First-principles data

* trigonal Mg$_{2}$CdPAs (P3m1), biaxially strained by +2.4% in the (0001) plane: DFT-LDA calculated bandgap energy 0.18 eV
* corundum-type In2O3 (R-3c): DFT (PBEsol) calculated bandgap energy 0.88 eV; vs measured: optical gap = 3.7 eV (corundum (α))
* In4NPAs2 (Cm), +2% biaxial strain in the (001) plane: r2SCAN meta-GGA calculated bandgap energy 0.00 eV
* SnWO5 (Pm): DFT (PBEsol) calculated bandgap energy 0.35 eV
* epsilon-Cu3Sn (Pmmn), -2% uniaxial strain along [001]: PBE+D3(BJ) calculated bandgap energy 0.00 eV; vs measured: unstrained Cu3Sn (phase not stated): band gap = 0 eV (a metal, no gap)
* alpha-AuTi$_{3}$: r2SCAN meta-GGA calculated bandgap energy 0.00 eV; vs measured: AuTi3 (A15, Pm-3n): band gap = 0 eV (a metal, no gap)
* PHF2 (P212121), -1.5% biaxial strain in the (001) plane: HSE06@PBE calculated bandgap energy 4.09 eV
* Ga3AlN4 (R-3m): PBE+D4 calculated bandgap energy 1.06 eV; vs measured: Al0.25Ga0.75N (alloy, amorphous): optical gap = 4.1 eV (film, from transmission cutoff near 300 nm, UV-visible transmission)
* rhombohedral SnGe$_{4}$SeTe$_{4}$ (R3m), +2.4% equibiaxial strain in (0001), other strain components zero: rev-vdW-DF2 calculated bandgap energy 0.58 eV
* CuGaSSe (Cc), +2.4% biaxial strain in the (100) plane, other dimensions held: r2SCAN meta-GGA calculated bandgap energy 0.42 eV; vs measured: unstrained CuGaSSe (I-42d): optical gap = 1.92 eV (absorption)
* 4H-SnS$_{2}$, biaxially strained by -1.6% in the (0001) plane: LDA (VWN) calculated bandgap energy 1.00 eV; vs measured: unstrained SnS2 (4-layer polytype, P63mc): band gap = 2.22 eV (optical absorption)
* chalcopyrite AgInSe2 (I-42d): RPBE+D3 (remark: doubtful: the gap is so narrow that the bands may be crossed or inverted) calculated bandgap energy 0.11 eV; vs measured: band gap = 1.24 eV (chalcopyrite, direct)